Computed values

- C4H5N3Se5 (P-1): r2SCAN+D3(BJ) volume per atom 15.9 Å³/atom
- MgIn₂Te₄ (Ama2, no. 40): v2-sregTM calculated minimum direct band gap 0.863 eV
- A15 Cr₃Ir: SCAN heat of formation -0.16 eV/atom
- Mn₂FeCo (Amm2, no. 38), -0.5% biaxial strain in the (001) plane: MEAM (force field) strain energy Es 0.417 meV/atom, average in-plane stress (σxx + σyy)/2 (tensile > 0) -1.149 GPa
- TiSi (P4/mmm): PET-OMAD-S (machine-learned potential) (remark: doubtful: the cell is unstable against strain in DFT) stiffness matrix element C44 102.5 GPa, Poisson's ratio νH in the Hill approximation 0.377, longitudinal wave speed cL in a polycrystal 6.756 km s⁻¹, vt (polycrystal) 3.005 km s⁻¹, Debye temperature from elastic wave velocities 419.0 K
- HfZr₄Zn (P4/mmm, no. 123), -0.75% biaxial strain in the (100) plane: vdW-DF-cx calculated bandgap 0.00 eV
- YGaGe (P63/mmc): GGA-PBEsol calculated bandgap 0.00 eV
- PdIn (P6/mmm): MACE-MPA-0 (machine-learned potential) heat of formation -0.49 eV/atom; vs expt.: PdIn (Pm-3m): formation enthalpy -122.8 kJ/mol (powder, 320 K, liquid-tin solution calorimetry)
- TaGa₂O₄ (Imma, no. 74): GGA-PBEsol N(E) within ~0.4 eV of EF 0.211 states/eV per atom
- β-Ge₃N₄, +1.2% shear strain between [1-100] and [11-20]: HSE average nearest-neighbor distance 1.830 angstrom, shortest bond length from Ge to its first coordination sphere 1.827 angstrom, maximum first-shell bond length around germanium 1.842 angstrom
- TaRuCo2 (I4/mmm), +0.8% biaxial strain in the (001) plane: r²SCAN unit-cell parameter a 3.736 angstrom, c lattice constant 7.360 angstrom, mass per unit volume 12.93 g cm⁻³, average nearest-neighbor distance 2.622 angstrom, shortest bond length from Ru to its first coordination sphere 2.622 angstrom, maximum first-shell bond length around ruthenium 2.642 angstrom
- NbRu4Al3 (I41/amd): r²SCAN volume per atom 13.9 Å³/atom